We ran r²SCAN+U on YTiO3 [Cc] and found that its volume is 12.2 Å³ per atom. When YTiO3 (Pnma) is measured, the volume is 11.55 Å³/atom (293 K, diffraction).

We ran hybrid DFT (HSE06) on WIn2O6 [P321, No. 150] and found that its computed band gap is 4.24 eV.

When Fe12CsSi16O48 [P1, No. 1] is calculated with r²SCAN+U+rVV10, the volume is 12.8 Å³ per atom.

We ran DFT (PBEsol) on Cr2O3 (chromium(III) oxide) [R-3c, No. 167] and found that its shear modulus is 96.9 GPa and its Young's modulus is 253 GPa. As measured, it has a shear modulus of 123.2 GPa (α-Al2O3 type (trigonal), single crystal, 293 K, Hill average, ultrasonic pulse) and a Young's modulus of 276 GPa (probably elevated).

When Sc2ZrO [Cmmm] is calculated with DFT (r2SCAN), the computed band gap is 0.00 eV.

When WIn4O5 [C2/m, No. 12] is calculated with DFT (r2SCAN), the volume is 19.2 Å³ per atom.

We ran DFT (r2SCAN) on Mg2GeO4 (magnesium orthogermanate) [Imma, No. 74] and found that its formation energy is -2.52 eV per atom.

When ScRbCl3 [Pnma, No. 62] is calculated with HSEsol, the volume is 26.5 Å³ per atom.

We ran DFT (r2SCAN) on Ru2RhO6 [P42/mnm, No. 136] (remark: the magnetic order is undecided) and found that its largest atomic moment is 0.61 μB.

We ran r²SCAN+rVV10 on Th3Sm5K21Sb16 [R3, No. 146] and found that its volume is 42.6 Å³ per atom.

When TiPtBiO6 [P21212, No. 18] is calculated with r²SCAN+rVV10, the volume is 11.6 Å³ per atom.

When Te2Se [P63mc, No. 186] is calculated with r²SCAN+rVV10, the shear modulus is 14 GPa and the Young's modulus is 36 GPa.

When BiIn2Au [P-3m1, No. 164] is calculated with r²SCAN+rVV10, the density is 10.06 g/cm³, the energy above competing phases is 70 meV/atom, the cohesive energy is 3.06 eV/atom and the states at Fermi level is 0.36 per eV per atom.

When Ta2TlNaO6 [Pnma, No. 62] is calculated with r²SCANh, the computed least direct gap is 2.20 eV, the computed band gap with spin-orbit coupling is 2.06 eV, the density is 7.82 g/cm³ and the energy above competing phases is 59 meV/atom.

When NiZnLa2S6 [P212121, No. 19] is calculated with r²SCAN+rVV10, the volume is 20.8 Å³ per atom.

We ran DFT (r2SCAN) on Be3P2 (beryllium phosphide) [P63/mmc, No. 194] and found that its volume is 13.7 Å³ per atom.

When gamma-SeO2 [Pmc21] is calculated with r²SCAN+rVV10, the formation energy is -0.75 eV per atom. In experiments on SeO2 (P42/mbc), the formation enthalpy is -225 kJ/mol (298 K, Kubaschewski thermochemical tables).

We ran DFT (r2SCAN) on NaRuO2F2 [I-42m] and found that its largest atomic moment is 1.15 μB, its magnetisation is 0.00 T and its lead of parallel spins over the best other order is -199.7 meV per magnetic atom.

We ran a fit to the RPA's screening (on r²SCAN's bands) on InVO4 (indium vanadate) [P21, No. 4] and found that its inverse range of the screening is 1.45 Å⁻¹.

We ran HSE06+D3 on MgGeO6H6 [P-1, No. 2] and found that its computed band gap is 6.81 eV.

When GaIr4Fe3 [Im-3m, No. 229] is calculated with DFT (r2SCAN), the density is 15.49 g/cm³, the energy above competing phases is -9 meV/atom, the cohesive energy is 5.95 eV/atom and the states at Fermi level is 0.15 per eV per atom.

When HgGaTeSeI [Cm] is calculated with r²SCAN+rVV10, the volume is 32.5 Å³ per atom.

When a (11-20)-oriented surface of PaBiO4 [R-3m, No. 166] is calculated with DFT (r2SCAN), the surface energy is 0.86 J/m².

When Hf2TeO6 [C2/c] is calculated with r²SCAN+rVV10, the formation energy is -2.86 eV per atom.